{"compound": "In2MnFeO6", "space_group": "P-6m2", "method": "GGA-PBE", "spin polarization around the Fermi energy [%]": -9.84, "maximum atom-resolved spin moment [μB]": 3.942}
{"compound": "awaruite (Ni3Fe)", "system": "(111) surface, 4.1 Å film", "method": "LDA", "remark": "doubtful", "spin polarization around the Fermi energy [%]": -69.86}
{"compound": "Cs2TiPS", "space_group": "P2/m", "system": "selenium replacing phosphorus, 1 in 5", "method": "GGA-PBE", "remark": "doubtful", "spin polarization around the Fermi energy [%]": 41.85, "total spin magnetic moment of the cell [μB]": 7.34}
{"compound": "CoCuO4(100) surface", "space_group": "Cmmm", "system": "6.0 Å film", "method": "GGA-PBEsol", "remark": "doubtful", "spin polarization around the Fermi energy [%]": -38.43}
{"compound": "fct iron platinum(110) surface", "system": "11.4 Å film", "method": "GGA-PBEsol", "remark": "doubtful", "spin polarization around the Fermi energy [%]": -41.07}
{"compound": "AlCu3", "system": "film, in (111) orientation,, about 8 Å thick, with Fe for the outermost Al", "method": "revPBE", "spin polarization around the Fermi energy [%]": -38.47, "maximum atom-resolved spin moment [μB]": 3.009}
{"compound": "RhCoAl2(110) surface", "space_group": "P4/mmm", "system": "4.2 Å film", "method": "GGA-PBE", "remark": "doubtful", "spin polarization around the Fermi energy [%]": -48.91}
{"compound": "CoCu(11-20) surface", "space_group": "P-6m2", "system": "4.9 Å film", "method": "PW91", "remark": "doubtful", "spin polarization around the Fermi energy [%]": -64.50}
{"compound": "RuCoPtNi", "space_group": "P4mm", "system": "Cu substituting for Co, 25% Cu", "method": "GGA-PBE", "spin polarization around the Fermi energy [%]": -9.40}
{"compound": "MgMnGe(001) surface", "space_group": "P4/nmm", "system": "19.3 Å film", "method": "PBE+D2", "remark": "doubtful", "spin polarization around the Fermi energy [%]": -24.26}
{"compound": "LiLaVO4(100) surface", "space_group": "P4/nmm", "system": "7.6 Å film", "method": "GGA-PBE", "remark": "doubtful: differences from other cells or methods may come from unequal k-meshes, smearings or other settings", "spin polarization around the Fermi energy [%]": 97.42}
{"compound": "Co2CrSi", "space_group": "Fm-3m", "system": "arsenic replacing silicon, 1 in 8", "method": "r²SCAN", "remark": "doubtful: the average over energy may be far from the value at the Fermi level itself, and can even change the other way", "spin polarization around the Fermi energy [%]": 98.47}
{"compound": "GdCuAs2", "space_group": "P4/nmm", "method": "GGA-PBE", "remark": "doubtful", "spin polarization around the Fermi energy [%]": -0.04}
{"compound": "fct CoPt(110) surface", "system": "7.5 Å film", "method": "GGA-PBEsol", "remark": "doubtful", "spin polarization around the Fermi energy [%]": -64.14}
{"compound": "ilmenite-type cobalt titanate", "method": "GGA-PBE", "spin polarization around the Fermi energy [%]": -99.41, "maximum atom-resolved spin moment [μB]": 2.448, "measured": "ordered moment = 3.08 μB (for Co, at 1.5 K, by neutron diffraction, on a powder)"}
{"compound": "CrCo3O8", "space_group": "R-3m", "system": "2D slab, 2 layers", "method": "LDA", "remark": "doubtful: differences from other cells or methods may come from unequal k-meshes, smearings or other settings", "spin polarization around the Fermi energy [%]": -11.71}
{"compound": "NiFe", "system": "film, in (110) orientation,, about 10 Å thick", "method": "GGA-PBEsol", "remark": "doubtful", "spin polarization around the Fermi energy [%]": -60.71}
{"compound": "ThCo2Si2", "space_group": "I4/mmm", "method": "LDA", "remark": "doubtful: the average over energy may be far from the value at the Fermi level itself, and can even change the other way", "spin polarization around the Fermi energy [%]": 9.45}
{"compound": "TiCrTe4", "space_group": "C2/m", "system": "2D slab, 2 layers", "method": "rev-vdW-DF2", "remark": "doubtful", "spin polarization around the Fermi energy [%]": 29.07}
{"compound": "CoCuAl(110) surface", "space_group": "F-43m", "system": "9.7 Å film", "method": "WC", "remark": "doubtful: the run may have ended in a false, metastable or unconverged electronic or spin state", "spin polarization around the Fermi energy [%]": -42.52}
{"compound": "L21 Co2FeSi(110) surface", "system": "6.0 Å film", "method": "GGA-PBE", "spin polarization around the Fermi energy [%]": -24.51, "maximum atom-resolved spin moment [μB]": 2.910}
{"compound": "ferrous chloride", "space_group": "P42/mnm", "method": "GGA-PBE", "remark": "not the ground state", "spin polarization around the Fermi energy [%]": -100, "maximum atom-resolved spin moment [μB]": 3.490, "measured": "FeCl2 (R-3m): ordered moment = 4.2 μB (for Fe, 4.2 K)"}
{"compound": "CoFe", "system": "film, in (110) orientation,, about 10 Å thick", "method": "GGA-PBEsol", "remark": "doubtful", "spin polarization around the Fermi energy [%]": -46.22}
{"compound": "Mn2NiAu(110) surface", "space_group": "P4/mmm", "system": "4.2 Å film", "method": "GGA-PBE", "remark": "doubtful", "spin polarization around the Fermi energy [%]": -32.27}